Calculated properties

| Crystal | Symmetry | Case | Method | Result | measured |
|---|---|---|---|---|---|
| Bi2 Ca1 O4 | I4/mmm | - | r²SCAN, averaged at 300 K | ⟨mh*⟩ 1.17 m0 | - |
| Cs2 O3 Sn2 | R3m | wavelength: 1550 | at 1550 nm, r²SCAN carried to HSE06's gap by Miller's rule | maximum phase-matched effective nonlinear coefficient at 1550 nm 4.25 pm/V; phase-matched figure of merit d_eff²/n³ at 1550 nm 2.46 pm²/V²; d_powder(1550 nm) 6.02 pm/V; largest second-harmonic d coefficient for all-parallel polarisations at a fundamental wavelength of 1550 nm 7.76 pm/V | - |
| Li3 O4 Ta1 | I4/mmm | - | DFT (r2SCAN) | net magnetic moment μ 0.00 Bohr magnetons per atom | - |
| I1 In1 Li1 | P1̄ | wavelength: 633, thickness: 10 | DFT (r2SCAN) | CIELAB b* 1; chroma in the L*a*b* color space 7; flat-surface absorptance averaged over the solar spectrum 40 %; visible light transmittance of a film 10 nm thick 68 %; spectral bandwidth of optical hyperbolicity 1.72 eV; polarization contrast in reflectance at 633 nm 38 points | - |
| Lu2 Te6 Tl1 | I4/mmm | - | vdW-DF-cx | net magnetic moment μ 0.00 Bohr magnetons per atom | - |
| B2 TiRe | - | - | isotropic Eliashberg theory in PBEsol | Tc (isotropic Migdal–Eliashberg) 0.0 K | - |
| Al7 Be2 C1 | P3̄m1 | - | DFT (r2SCAN) | net magnetic moment μ 0.00 Bohr magnetons per atom | - |
| Pt1 Se2 | P2₁/c | - | r²SCAN+D4 | formation energy -0.34 eV atom⁻¹ | - |
| O9 Sc2 Zr3 | P1̄ | - | DFT (r2SCAN) | density ρ 5.20 g/cc; decomposition energy (negative if stable) 56 meV atom⁻¹; cohesive energy per atom 7.35 eV atom⁻¹ | - |
| Ba1 Bi1 Tl2 | Fm3̄m | - | DFT (PBEsol) | average volume per atom 32.1 Å³/atom | - |
| Al1 Cs2 F6 Rb1 | Fm3̄m | - | DFT (r2SCAN) | highest Γ-point phonon frequency without LO–TO splitting 561 1/cm; position of the strongest IR band 561 1/cm; strength of the most intense infrared absorption line normalised to the summed strength of all lines 68 %; IR intensity of the strongest mode 1531 km/mol per formula unit; total IR intensity per unit volume 12.15 km/mol per Å³ | - |
| H1 Ta1 | P4₂/mmc | - | DFT (r2SCAN) | net magnetic moment μ 0.00 Bohr magnetons per atom | - |
| Br1 F6 N1 O2 | C2/m | - | r²SCAN, of the electrons alone, at long wavelengths | optical index n 1.556; optical birefringence 0.042 | - |
| F4 I1 Na1 O1 | I4 | - | DFT (r2SCAN) | ε∞ (r2SCAN) 1.84 | - |
| Cl1 Ga1 Te1 | Cmc2₁ | - | hybrid DFT (HSE06) | calculated band gap 3.06 eV | - |
| CaY2H4O2 | I4/mmm | - | hybrid DFT (HSE06) | calculated band gap 1.68 eV | - |
| Pd1 Ru1 Sc2 | Fm3̄m | - | DFT (r2SCAN) | lowest principal value of ρe-ph at room temperature from the r2SCAN functional 4.98 μΩ·cm; resistivity anisotropy ρ_max/ρ_min (r2SCAN) 1; electrical resistivity due to phonon scattering at 77 K, calculated with Ziman's formula and the r2SCAN functional 0.70 μΩ·cm; r2SCAN phonon-limited TCR at room temperature 0.37 % per K; electron momentum relaxation time at room temperature (Drude model) 55.3 fs; Drude plasma frequency calculated with r2SCAN 4.21 eV | - |
| As1 K1 S2 | C2/c | - | r²SCAN+rVV10 | net magnetic moment μ 0.00 Bohr magnetons per atom | - |
| Ge1 Li2 Pb1 S4 | I4̄2m | - | DFT (r2SCAN) | calculated band gap 2.64 eV | band gap = 2.41 eV |
| PbHfO4 | Pca21 | - | DFT (r2SCAN) | net magnetic moment μ 0.00 Bohr magnetons per atom | - |
| beta-V₂O₅ | - | - | r²SCAN+rVV10, averaged at 300 K | ⟨mh*⟩ 3.58 m0 | - |
| B2 C1 Ti2 | R3̄m | compare: mixture | BEEF-vdW | DFT formation energy E_form (BEEF-vdW) -0.956 eV atom⁻¹; BEEF-vdW ensemble spread in E_form 0.108 eV atom⁻¹; spread in the energy relative to the mixture of competing phases 14 meV atom⁻¹; ensemble fraction with E < E(competing-phase mixture) 32 % | - |
| Mg1 Pt2 Sr2 | Immm | - | DFT (PBEsol) | square-wire resistivity ρ (w = 8 nm, T = 300 K) 20.0 μΩ·cm | - |
| As1 Mn1 Ni1 Sb1 | P3m1 | - | DFT (r2SCAN) | density ρ 7.38 g/cc; decomposition energy (negative if stable) 103 meV atom⁻¹; cohesive energy per atom 3.57 eV atom⁻¹; total DOS at the Fermi energy 0.48 per eV per atom | - |